First-principles data

Nb3Mn5Co3Zn (space group P3m1) | HSE12s | total magnetic moment per atom 1.55 μ_B/atom
quaternary Heusler CrFeCoGe (space group F-43m), -1.6% biaxial strain in the (001) plane | r²SCAN+rVV10 | total magnetic moment per atom 0.75 μ_B/atom; vs expt.: unstrained CrFeCoGe (F-43m): saturation moment per atom = 0.7625 μB (polycrystal, 1.8 K, VSM)
CrMn2 (space group No. 227), constrained to the WMn2 lattice | DFT (LDA) | total magnetic moment per atom 0.00 μ_B/atom
Fr2CuCl5 (space group No. 123), (001)-plane biaxial strain: +0.75% | DFT-r2SCAN (remark: doubtful: the k-mesh, or the interpolation on it, may be too coarse) | total magnetic moment per atom 0.16 μ_B/atom
MnHfF6 (space group Fm-3m), spins parallel | DFT-PBEsol | total magnetic moment per atom 0.62 μ_B/atom
U2RuGa8 (space group No. 123) | DFT-PBEsol (remark: not the ground state; doubtful) | total magnetic moment per atom 0.31 μ_B/atom
RbErS2 (space group No. 166), under 4 GPa | SOGGA | total magnetic moment per atom 0.75 μ_B/atom
double perovskite Ba2MnMoO6 (space group Fm-3m) | vdW-DF-cx | total magnetic moment per atom 0.35 μ_B/atom
Ni8Mg (space group No. 139) | DFT-r2SCAN | total magnetic moment per atom 0.53 μ_B/atom
La2NiS4 (space group Fmmm) | r²SCAN+rVV10 | total magnetic moment per atom 0.00 μ_B/atom
MnFeNi4Ga2 (space group No. 123), uniaxially strained by +1% along [001] | DFT-PBEsol | total magnetic moment per atom 0.91 μ_B/atom
Mn2AgAl3 (space group No. 123), uniaxially strained by -1.5% along [001] | SCAN+rVV10 | total magnetic moment per atom 0.82 μ_B/atom
Sr2MnWO6 (space group No. 14), +2.4% equibiaxial strain in (100), other strain components zero | DFT-PBEsol (remark: not the ground state) | total magnetic moment per atom 0.50 μ_B/atom
FeCo3Pd (space group P21/m) | DFT-r2SCAN | total magnetic moment per atom 1.76 μ_B/atom
MnNi5 (space group No. 65) | DFT-PBEsol | total magnetic moment per atom 0.99 μ_B/atom
LaFeN2 (space group No. 152) | DFT-HSE06 | total magnetic moment per atom 0.75 μ_B/atom
Ti2CrIr2CuGa2 (space group No. 115), uniaxially strained by +1% along [100] | DFT-PBEsol | total magnetic moment per atom 0.15 μ_B/atom
MnNi6Al (space group P4/mmm) | r²SCAN+SOC | total magnetic moment per atom 0.79 μ_B/atom; vs expt.: MnNi6Al (alloy, Pm-3m): saturation moment per atom = 0.4662 μB (vibrating sample magnetometer down to 4.2 K)
MnGe (space group P213), +3% uniaxial strain along [001] | HSE12s | total magnetic moment per atom 1.60 μ_B/atom; vs expt.: unstrained MnGe (cubic B20 (FeSi type), P213): saturation moment per atom = 1 μB (ceramic, high-field magnetisation)
VMnIrNi (space group No. 47) | DFT-r2SCAN (remark: doubtful) | total magnetic moment per atom 0.61 μ_B/atom
Mn2Co5Pt (space group No. 99) | DFT-r2SCAN | total magnetic moment per atom 2.07 μ_B/atom
VSe (space group No. 194) | DFT-PBEsol (remark: not the ground state) | total magnetic moment per atom 1.01 μ_B/atom
U3RuRh2Sn3 (space group P-6), +1.5% biaxial strain in the (0001) plane, other dimensions held | DFT-r2SCAN (remark: doubtful) | total magnetic moment per atom 0.72 μ_B/atom
ScMn2B6 (space group No. 71), in the ferromagnetic phase | WC | total magnetic moment per atom 0.12 μ_B/atom
Hf4MnCu (space group No. 123), uniaxially strained by +0.5% along [100] | DFT-PBEsol | total magnetic moment per atom 0.07 μ_B/atom
Cr7Ni (space group No. 229) | DFT (LDA) | total magnetic moment per atom 0.00 μ_B/atom
TiAl5TaFe2 (space group No. 8) | DFT-r2SCAN | total magnetic moment per atom 0.30 μ_B/atom
Co2PtTiGe (space group No. 38), under 6 GPa | DFT-r2SCAN | total magnetic moment per atom 0.00 μ_B/atom
Li4NpO5 (space group No. 87) | BEEF-vdW | total magnetic moment per atom 0.10 μ_B/atom
Mn3Sn (space group No. 225) | rVV10 (remark: not the ground state; doubtful) | total magnetic moment per atom 0.25 μ_B/atom
BiVCl6 (space group No. 148), uniaxially strained by -2% along [0001] | DFT-r2SCAN | total magnetic moment per atom 0.25 μ_B/atom
FePdCu2 (space group No. 119), magnetic configuration: parallel | DFT-PBEsol | total magnetic moment per atom 0.82 μ_B/atom